Computed values

We ran r²SCAN+U on CrVO4-type titanium(III) phosphate and found that its rate of change of the top mode's frequency with pressure is 4.3 cm-1/GPa, its mode Grüneisen parameter of the highest-frequency phonon is 0.37, its minimum mode Grüneisen parameter for frequencies at or above 50 cm-1 is -0.12 and its bulk modulus is 96 GPa. Experiment gives it a bulk modulus of 72 GPa (single crystal, room-temperature X-ray diffraction under pressure).

We ran r²SCAN+U on alpha-Sr<sub>2</sub>VO<sub>4</sub> (space group I4/mmm, tetragonal) and found that its rate of change of the top mode's frequency with pressure is 4.0 cm-1/GPa, its mode Grüneisen parameter of the highest-frequency phonon is 0.89 and its bulk modulus is 131 GPa. Measurements on it find a bulk modulus of 135 GPa (powder, Vinet fit).

We ran r²SCAN+rVV10 on chalcopyrite ZnGeSb<sub>2</sub> and found that its rate of change of the top mode's frequency with pressure is 4.9 cm-1/GPa, its mode Grüneisen parameter of the highest-frequency phonon is 1.19, its minimum mode Grüneisen parameter for frequencies at or above 50 cm-1 is -2.0 and its bulk modulus is 56 GPa.

When SrCoSbO<sub>5</sub> (space group C2/c, monoclinic) is calculated with r²SCAN+U, the rate of change of the top mode's frequency with pressure is 8.6 cm-1/GPa, the mode Grüneisen parameter of the highest-frequency phonon is 1.11, the minimum mode Grüneisen parameter for frequencies at or above 50 cm-1 is -3.8 and the bulk modulus is 105 GPa.

When HfP<sub>2</sub>S<sub>6</sub> (space group Fdd2, orthorhombic) is calculated with r²SCAN+rVV10, the rate of change of the top mode's frequency with pressure is 7.9 cm-1/GPa, the mode Grüneisen parameter of the highest-frequency phonon is 0.17, the minimum mode Grüneisen parameter for frequencies at or above 50 cm-1 is -0.1 and the bulk modulus is 13 GPa.

We ran r2SCAN on RuAl<sub>6</sub> (space group Cmcm, orthorhombic) and found that its rate of change of the top mode's frequency with pressure is 5.4 cm-1/GPa, its mode Grüneisen parameter of the highest-frequency phonon is 1.44, its minimum mode Grüneisen parameter for frequencies at or above 50 cm-1 is 0.9 and its bulk modulus is 122 GPa.

When Y<sub>2</sub>TeO<sub>6</sub> (space group P2<sub>1</sub>2<sub>1</sub>2<sub>1</sub>, orthorhombic) is calculated with r2SCAN, the rate of change of the top mode's frequency with pressure is 5.8 cm-1/GPa, the mode Grüneisen parameter of the highest-frequency phonon is 1.08, the minimum mode Grüneisen parameter for frequencies at or above 50 cm-1 is 0.16 and the bulk modulus is 141 GPa.

When LaNiSb (space group P6<sub>3</sub>/mmc, hexagonal) is calculated with r2SCAN, the rate of change of the top mode's frequency with pressure is 4.3 cm-1/GPa, the mode Grüneisen parameter of the highest-frequency phonon is 1.71, the minimum mode Grüneisen parameter for frequencies at or above 50 cm-1 is 0.1 and the bulk modulus is 85 GPa.

We ran r²SCAN+rVV10 on delta-GaSe (space group P63mc) and found that its rate of change of the top mode's frequency with pressure is 4.5 cm-1/GPa, its mode Grüneisen parameter of the highest-frequency phonon is 0.39, its minimum mode Grüneisen parameter for frequencies at or above 50 cm-1 is -0.2 and its bulk modulus is 26 GPa. Experiment gives GaSe (P-6m2) a bulk modulus of 28.6 GPa (the Reuss average, which is a lower bound, from measured elastic constants).

We ran r²SCAN+rVV10 on ErHCl (space group R-3m, rhombohedral) and found that its rate of change of the top mode's frequency with pressure is 8.6 cm-1/GPa, its mode Grüneisen parameter of the highest-frequency phonon is 0.24, its minimum mode Grüneisen parameter for frequencies at or above 50 cm-1 is 0.23 and its bulk modulus is 33 GPa.

When yttrium monoxide (space group R-3m, rhombohedral) is calculated with r2SCAN, the rate of change of the top mode's frequency with pressure is 5.9 cm-1/GPa, the mode Grüneisen parameter of the highest-frequency phonon is 1.08, the minimum mode Grüneisen parameter for frequencies at or above 50 cm-1 is -0.6 and the bulk modulus is 110 GPa.

When BaPd<sub>2</sub>As<sub>2</sub> (space group P4/mmm, tetragonal) is calculated with r2SCAN, the rate of change of the top mode's frequency with pressure is 3.9 cm-1/GPa, the mode Grüneisen parameter of the highest-frequency phonon is 1.06 and the bulk modulus is 59 GPa.

When ZnBe<sub>2</sub>Te<sub>3</sub> (space group Cc, monoclinic) is calculated with r2SCAN, the rate of change of the top mode's frequency with pressure is 11.7 cm-1/GPa, the mode Grüneisen parameter of the highest-frequency phonon is 1.39, the minimum mode Grüneisen parameter for frequencies at or above 50 cm-1 is -0.5 and the bulk modulus is 56 GPa.

When La<sub>3</sub>Ni<sub>2</sub>B<sub>2</sub>N<sub>3</sub> (space group I4/mmm, tetragonal) is calculated with r2SCAN, the rate of change of the top mode's frequency with pressure is 3.4 cm-1/GPa, the mode Grüneisen parameter of the highest-frequency phonon is 0.51, the minimum mode Grüneisen parameter for frequencies at or above 50 cm-1 is 0.49 and the bulk modulus is 152 GPa.

We ran r²SCAN+rVV10 on Fe<sub>2</sub>VSe<sub>4</sub> (space group C2/m, monoclinic) and found that its rate of change of the top mode's frequency with pressure is 4.9 cm-1/GPa, its mode Grüneisen parameter of the highest-frequency phonon is 1.22, its minimum mode Grüneisen parameter for frequencies at or above 50 cm-1 is -0.3 and its bulk modulus is 62 GPa.

We ran r2SCAN on PdTiF<sub>6</sub> (space group R-3, rhombohedral) and found that its rate of change of the top mode's frequency with pressure is -1.5 cm-1/GPa, its mode Grüneisen parameter of the highest-frequency phonon is -0.04, its minimum mode Grüneisen parameter for frequencies at or above 50 cm-1 is -0.2 and its bulk modulus is 18 GPa.

We ran r2SCAN on C15 TaCr<sub>2</sub> and found that its rate of change of the top mode's frequency with pressure is 3.0 cm-1/GPa, its mode Grüneisen parameter of the highest-frequency phonon is 1.85, its minimum mode Grüneisen parameter for frequencies at or above 50 cm-1 is 0.7 and its bulk modulus is 259 GPa.

When BaTiOF4 (space group Pbcm) is calculated with r2SCAN, the rate of change of the top mode's frequency with pressure is 5.6 cm-1/GPa, the mode Grüneisen parameter of the highest-frequency phonon is 0.37, the minimum mode Grüneisen parameter for frequencies at or above 50 cm-1 is -0.22 and the bulk modulus is 57 GPa.

When hexagonal WC (space group P-6m2) is calculated with r2SCAN, the rate of change of the top mode's frequency with pressure is 2.5 cm-1/GPa, the mode Grüneisen parameter of the highest-frequency phonon is 1.61, the minimum mode Grüneisen parameter for frequencies at or above 50 cm-1 is 1.61 and the bulk modulus is 401 GPa. In the lab, it shows a bulk modulus of 384 GPa (WC-type (Bh), given as compressive modulus).

When Y7ScO12 (space group C2/c) is calculated with r2SCAN, the rate of change of the top mode's frequency with pressure is 5.5 cm-1/GPa, the mode Grüneisen parameter of the highest-frequency phonon is 1.39, the minimum mode Grüneisen parameter for frequencies at or above 50 cm-1 is -0.7 and the bulk modulus is 151 GPa.

We ran r2SCAN on TiW7 (space group P4/mmm) and found that its rate of change of the top mode's frequency with pressure is 1.6 cm-1/GPa, its mode Grüneisen parameter of the highest-frequency phonon is 1.49, its minimum mode Grüneisen parameter for frequencies at or above 50 cm-1 is 1.2 and its bulk modulus is 291 GPa.

When PdP2O6 (space group Pmna) is calculated with r2SCAN, the rate of change of the top mode's frequency with pressure is 1.4 cm-1/GPa, the mode Grüneisen parameter of the highest-frequency phonon is 0.03, the minimum mode Grüneisen parameter for frequencies at or above 50 cm-1 is -0.11 and the bulk modulus is 28 GPa.

When Ti2ON (space group P4/mmm) is calculated with r2SCAN, the rate of change of the top mode's frequency with pressure is 3.3 cm-1/GPa, the mode Grüneisen parameter of the highest-frequency phonon is 1.50, the minimum mode Grüneisen parameter for frequencies at or above 50 cm-1 is 0.62 and the bulk modulus is 243 GPa.

When YSi2 (space group C2/m) is calculated with r2SCAN, the rate of change of the top mode's frequency with pressure is 6.9 cm-1/GPa, the mode Grüneisen parameter of the highest-frequency phonon is 1.47, the minimum mode Grüneisen parameter for frequencies at or above 50 cm-1 is 1.12 and the bulk modulus is 91 GPa.

When Ni<sub>7</sub>Pt (space group Fm-3m, cubic) is calculated with r2SCAN, the rate of change of the top mode's frequency with pressure is 3.2 cm-1/GPa, the mode Grüneisen parameter of the highest-frequency phonon is 2.32, the minimum mode Grüneisen parameter for frequencies at or above 50 cm-1 is 1.4 and the bulk modulus is 214 GPa.

When PZT 50/50 (space group P4mm, tetragonal) is calculated with r2SCAN, the rate of change of the top mode's frequency with pressure is 6.1 cm-1/GPa, the mode Grüneisen parameter of the highest-frequency phonon is 0.76 and the bulk modulus is 96 GPa. In the lab, PbZr0.5Ti0.5O3 (alloy) shows a bulk modulus of 76 GPa (ceramic, sample possibly porous).

When Sc<sub>4</sub>C<sub>3</sub> (space group I-43d, cubic) is calculated with r2SCAN, the rate of change of the top mode's frequency with pressure is 3.4 cm-1/GPa, the mode Grüneisen parameter of the highest-frequency phonon is 0.67, the minimum mode Grüneisen parameter for frequencies at or above 50 cm-1 is 0.48 and the bulk modulus is 118 GPa. Measurements on Sc4C3 (I-43d) find a bulk modulus of 157 GPa.

We ran r²SCAN+rVV10 on Zn<sub>3</sub>In<sub>2</sub>S<sub>6</sub> (space group P3m1, trigonal) and found that its rate of change of the top mode's frequency with pressure is 5.7 cm-1/GPa, its mode Grüneisen parameter of the highest-frequency phonon is 0.97, its minimum mode Grüneisen parameter for frequencies at or above 50 cm-1 is -0.2 and its bulk modulus is 68 GPa.

We ran r2SCAN on barium fluorosilicate (space group R-3m, rhombohedral) and found that its rate of change of the top mode's frequency with pressure is 4.7 cm-1/GPa, its mode Grüneisen parameter of the highest-frequency phonon is 0.41, its minimum mode Grüneisen parameter for frequencies at or above 50 cm-1 is 0.15 and its bulk modulus is 62 GPa.

When Na2PtSe2 (space group Cmc21) is calculated with r2SCAN, the rate of change of the top mode's frequency with pressure is 8.6 cm-1/GPa, the mode Grüneisen parameter of the highest-frequency phonon is 1.32, the minimum mode Grüneisen parameter for frequencies at or above 50 cm-1 is 0.62 and the bulk modulus is 35 GPa.

We ran r²SCAN+rVV10 on GeSiS3 (space group P21/c) and found that its rate of change of the top mode's frequency with pressure is 0.4 cm-1/GPa, its mode Grüneisen parameter of the highest-frequency phonon is 0.01, its minimum mode Grüneisen parameter for frequencies at or above 50 cm-1 is -0.55 and its bulk modulus is 18 GPa.

We ran r2SCAN on Sr2P2S6 (space group P21/c) and found that its rate of change of the top mode's frequency with pressure is 4.5 cm-1/GPa, its mode Grüneisen parameter of the highest-frequency phonon is 0.24, its minimum mode Grüneisen parameter for frequencies at or above 50 cm-1 is 0.05 and its bulk modulus is 32 GPa.